Simulation summary

compound, symmetry, system, experiment, functional, result
MgSc2Se4, #141, "chlorine on the selenium site (Cl_Se), 1 in every 16 substituted", -, PBEsol, cell length a 7.835 Å; cell length c 11.05 Å; average nearest-neighbor distance at the 4-coordinate dopant site 2.730 Å; lattice volume change on a per-atom basis -0.601 %
PbCd2Sn2S5, #139, -, -, PBE, cell length a 4.110 Å; cell length c 28.30 Å; D_calc 5.766 g/cm3; mean nearest-neighbour (NN) spacing 2.721 Å; mean separation ⟨d⟩ between cadmium and its 6 closest neighbors 2.820 Å
SrCuP, #194, -, "a = 4.146, c = 8.376 Å (X-ray diffraction)", r²SCAN, cell length a 4.101 Å; cell length c 8.523 Å
InGaZnO4, #160, "lithium on the zinc site (Li_Zn), 1 in every 4 substituted", -, PBEsol, cell length a 3.306 Å; cell length c 25.71 Å; average nearest-neighbor distance at the 4-coordinate dopant site 2.015 Å; lattice volume change on a per-atom basis -0.554 %
In3GaAl2N6, Cm, -, -, PBEsol, cell length a 12.24 Å; b lattice parameter 3.317 Å; cell length c 7.943 Å
SnSi2, #2, -, -, PBEsol, cell length a 4.091 Å; b lattice parameter 5.818 Å; cell length c 7.050 Å; D_calc 3.994 g/cm3; mean nearest-neighbour (NN) spacing 2.422 Å; mean separation ⟨d⟩ between tin and its 4 closest neighbors 2.636 Å
zinc-blende ZnTe, -, -, "a = 6.087 Å (zinc blende), density 5.636 g/cm³ (cubic, single crystal, 298 K)", PBEsol, cell length a 6.066 Å; D_calc 5.743 g/cm3; mean nearest-neighbour (NN) spacing 2.627 Å; mean separation ⟨d⟩ between tellurium and its 4 closest neighbors 2.627 Å
BaSnF6, #148, -, -, PBEsol, cell length a 6.192 Å; cell length c 15.86 Å
ilmenite-type ZnTiO3, #148, -, "a = 5.079, c = 13.927 Å (ilmenite), density 5.16 g/cm³", PBE, cell length a 5.126 Å; cell length c 14.08 Å; D_calc 5.014 g/cm3; mean nearest-neighbour (NN) spacing 1.917 Å; shortest interatomic distance d_min 1.884 Å
ordered Sc0.25In0.75N, #215, "carbon on the nitrogen site (C_N), 1 in every 16 substituted", -, PBEsol, cell length a 4.962 Å; average nearest-neighbor distance at the 4-coordinate dopant site 2.188 Å; lattice volume change on a per-atom basis 0.635 %
ordered Ga0.4Al0.6P0.8As0.2, #160, -, -, PBE, cell length a 3.925 Å; cell length c 48.08 Å; D_calc 3.255 g/cm3; mean nearest-neighbour (NN) spacing 2.393 Å; shortest interatomic distance d_min 2.379 Å
Ge2SiN4, #11, -, -, r²SCAN, cell length a 7.877 Å; b lattice parameter 3.020 Å; cell length c 7.901 Å
TaWC2, #187, -, -, PBEsol, cell length a 3.643 Å; cell length c 4.313 Å
KO3Br, #160, "sodium on the potassium site (Na_K), 1 in every 7 substituted", -, r²SCAN, cell length a 5.906 Å; cell length c 8.280 Å; average nearest-neighbor distance at the 9-coordinate dopant site 2.879 Å; lattice volume change on a per-atom basis -0.580 %
PbSnSe2Te, #160, -, -, rev-vdW-DF2, cell length a 4.140 Å; cell length c 29.45 Å; D_calc 6.970 g/cm3; mean nearest-neighbour (NN) spacing 2.872 Å; avg. interlayer spacing 9.815 Å
SnPt2Se6, #164, "phosphorus on the selenium site (P_Se) (site 1 of 3), 1 in every 24 substituted", -, r2SCAN+D3(BJ), cell length a 3.756 Å; cell length c 16.52 Å; average nearest-neighbor distance at the 3-coordinate dopant site 2.393 Å; lattice volume change on a per-atom basis -1.457 %
MgCu3S2Se2, P3m1, "Ga substituting for Mg, 1 in 4", -, r²SCAN, cell length a 3.795 Å; cell length c 12.71 Å; average nearest-neighbor distance at the 4-coordinate dopant site 2.294 Å; lattice volume change on a per-atom basis -0.749 %
Ba2TiNbO6, P4/mmm, -, -, r²SCAN, cell length a 5.722 Å; cell length c 4.059 Å
Ge6SiC, #156, "indium on the germanium site (In_Ge) (site 3 of 6), 1 in every 24 substituted", -, PBEsol, cell length a 3.802 Å; cell length c 12.72 Å; average nearest-neighbor distance at the 4-coordinate dopant site 2.529 Å; lattice volume change on a per-atom basis 1.289 %
hexagonal ReB2, P63/mmc, -, "a = 2.9, c = 7.478 Å (hexagonal, powder)", PBE, cell length a 2.912 Å; cell length c 7.490 Å
ilmenite-type LiAsO3, #148, -, "a = 4.808, c = 14.21 Å (trigonal)", PBE, cell length a 4.894 Å; cell length c 14.49 Å
FeSi-type CrSi, -, -, "a = 4.629 Å (B20 (FeSi type), X-ray diffraction), density 5.38 g/cm³ (B20)", PBEsol, cell length a 4.548 Å; D_calc 5.654 g/cm3; mean nearest-neighbour (NN) spacing 2.285 Å; shortest interatomic distance d_min 2.285 Å
FeCo, #221, -, "a = 2.86 Å (wairauite), density 8.23 g/cm³ (wairauite, calculated from X-ray cell)", PBEsol, cell length a 2.797 Å; D_calc 8.707 g/cm3; mean nearest-neighbour (NN) spacing 2.423 Å; mean separation ⟨d⟩ between iron and its 8 closest neighbors 2.423 Å
Li2NbBiO6, R-3, -, -, PBEsol, cell length a 5.208 Å; cell length c 14.33 Å; D_calc 6.092 g/cm3; mean nearest-neighbour (NN) spacing 1.967 Å; shortest interatomic distance d_min 1.947 Å